When K4SnS4 (space group P-43m) is calculated with PET-MAD-S 1.6 (machine-learned potential), the shear modulus (Hill average) is 11.13 GPa, the Young's modulus (Hill average) is 28.10 GPa, the elastic constant C11 is 39.55 GPa, the elastic constant C12 is 9.79 GPa and the elastic constant C44 is 9.15 GPa.
When parascandolaite (MgKF3) is calculated with MS2, the mean electron effective mass is 0.51 electron masses.
When rutile-type SiO2 (+1.2% [001]/[100] shear strain) is calculated with GW (G0W0@PBE), the calculated band gap is 7.5 eV. Experiment gives unstrained SiO2 (P42/mnm) an optical gap of 8.75 eV (single crystal, 290 K, optical absorption threshold).
When Hf2ZrNbO8 (space group Pmm2) (-1.5% uniaxial strain along [100]) is calculated with SevenNet-l3i5 (machine-learned potential), the energy relative to the unstrained cell is 1.561 meV/atom and the uniaxial stress, positive in tension is -2.926 GPa.
When CoMnBaAs2 (space group #119) is calculated with SevenNet-0 (machine-learned potential), the formation energy is -0.6 eV per atom.
When CuSnO2 (space group #74) is calculated with rev-vdW-DF2, the volume is 17 Å³ per atom.
When ThCr2Si2-type KNi2Se2 (space group I4/mmm) (at 3 GPa) is calculated with DFT-PBE, the volume is 19 Å³ per atom. In the lab, KNi2Se2 (I4/mmm) at ambient pressure shows a volume of 20.49 Å³/atom (300 K, diffraction).
When SiC (space group #156) is calculated with DFT-PBEsol, the volume is 10 Å³ per atom. Experiment gives SiC (R3m) a volume of 10.33 Å³/atom (diffraction).